| Formula | Space group | Case | measured | Functional | Remark | Result |
|---|---|---|---|---|---|---|
| CrN5Nb3Zr | Imm2 | - | - | DFT-r2SCAN | - | density of states within about 0.2 eV of the Fermi level 0.411 states/eV per atom; spin polarisation near the Fermi level 2.09 %; largest spin moment on one atom 2.457 μB |
| δ-AuSn | - | +2% (0001) biaxial strain | - | DFT-PBEsol | - | density of states within about 0.2 eV of the Fermi level 0.336 states/eV per atom; mean Fermi velocity 11.38 10⁵ m/s; energy relative to the unstrained cell 8.247 meV/atom; mean in-plane stress, positive in tension 3.000 GPa |
| Cr2Co3Cu | P4/mmm | on the lattice of Cr2Rh3Cu | - | DFT-PBEsol | - | density of states within about 0.2 eV of the Fermi level 1.490 states/eV per atom |
| N4NbTiV2 | P4/mmm | in the ZrNbV2N4 lattice | - | DFT-r2SCAN | - | density of states within about 0.2 eV of the Fermi level 0.554 states/eV per atom; spin polarisation near the Fermi level 33.16 %; largest spin moment on one atom 1.838 μB |
| Ag4La5Sn | P4/mmm | +3.38% [110]/[001] shear strain | - | DFT-PBEsol | - | density of states within about 0.2 eV of the Fermi level 1.043 states/eV per atom; energy relative to the unstrained cell 2.201 meV/atom; shear stress 0.795 GPa |
| Ga2RuSc3Zn3 | P-62m | - | - | DFT-HSE06 | - | density of states within about 0.2 eV of the Fermi level 0.695 states/eV per atom |
| Al5Co | P-3m1 | in the PtAl5 lattice | - | DFT-PBEsol | - | density of states within about 0.2 eV of the Fermi level 0.482 states/eV per atom; spin polarisation near the Fermi level -20.04 %; largest spin moment on one atom 0.637 μB |
| Au2Pb5 | R-3m | pressure: 0.5 GPa | - | DFT (LDA) | - | density of states within about 0.2 eV of the Fermi level 0.533 states/eV per atom |
| In2Ta | P6_222 | in the TaSn2 lattice | - | r²SCAN+SOC | - | density of states within about 0.2 eV of the Fermi level 0.643 states/eV per atom |
| CoHf3SSeTi3 | P-6 | +0.8% (0001) biaxial strain | - | HISS+SOC | - | density of states within about 0.2 eV of the Fermi level 0.368 states/eV per atom |
| L12 Fe3Ga | Pm-3m | uniaxial ε_[111] = -2.25%, ε⊥ = 0 | unstrained Fe3Ga (Fm-3m): ordered moment = 1.7 μB (for Fe) | MN15-L | - | density of states within about 0.2 eV of the Fermi level 0.548 states/eV per atom; mean Fermi velocity 3.715 10⁵ m/s; spin polarisation near the Fermi level -41.77 %; largest spin moment on one atom 2.682 μB |
| AuGa2MnRh2Ti2 | P-4m2 | - | - | AM05 | - | density of states within about 0.2 eV of the Fermi level 0.459 states/eV per atom |
| LaPbRu | P4/nmm | in the LaRuGe lattice | - | DFT-PBEsol | - | density of states within about 0.2 eV of the Fermi level 0.954 states/eV per atom |
| V8Ni | I4/mmm | - | - | DFT (LDA) | - | density of states within about 0.2 eV of the Fermi level 1.043 states/eV per atom |
| Pd2S | P6_3/mmc | - | - | optB88-vdW | - | density of states within about 0.2 eV of the Fermi level 0.594 states/eV per atom |
| Y4Ir3Au | P4/mmm | +2% uniaxial strain along [100] | - | DFT-r2SCAN | doubtful | density of states within about 0.2 eV of the Fermi level 0.439 states/eV per atom |
| Al2PtTi | P4/mmm | - | - | DFT-r2SCAN | - | density of states within about 0.2 eV of the Fermi level 0.477 states/eV per atom; mean Fermi velocity 5.044 10⁵ m/s |
| In3Mn2Pt | P4/mmm | - | - | DFT-r2SCAN | - | density of states within about 0.2 eV of the Fermi level 0.519 states/eV per atom; spin polarisation near the Fermi level -38.22 %; largest spin moment on one atom 3.746 μB |
| Al2C2Cr3Mo | P3m1 | -0.5% (10-10) biaxial strain | - | DFT-HSE06 | - | density of states within about 0.2 eV of the Fermi level 0.324 states/eV per atom; energy relative to the unstrained cell 0.843 meV/atom; mean in-plane stress, positive in tension -2.368 GPa |
| PtY3Zn2 | P-3m1 | - | - | DFT-PBEsol | - | density of states within about 0.2 eV of the Fermi level 0.589 states/eV per atom |
| Ta2TiSiC4 | P3m1 | -1% biaxial strain in the (10-10) plane | - | DFT-r2SCAN | - | density of states within about 0.2 eV of the Fermi level 0.430 states/eV per atom; energy relative to the unstrained cell 2.376 meV/atom; mean in-plane stress, positive in tension -3.112 GPa |
| Ba2CdZn7 | P-4m2 | uniaxial ε_[110] = +2%, ε⊥ = 0 | - | DFT-PBEsol | - | density of states within about 0.2 eV of the Fermi level 0.722 states/eV per atom; energy relative to the unstrained cell 1.511 meV/atom; uniaxial stress, positive in tension 1.034 GPa |
| ScCuAl4Ge2 | R-3m | - | - | DFT-r2SCAN | - | density of states within about 0.2 eV of the Fermi level 0.178 states/eV per atom |
| Ni3Sb4 | C2/m | - | - | DFT-PBEsol | - | density of states within about 0.2 eV of the Fermi level 0.482 states/eV per atom |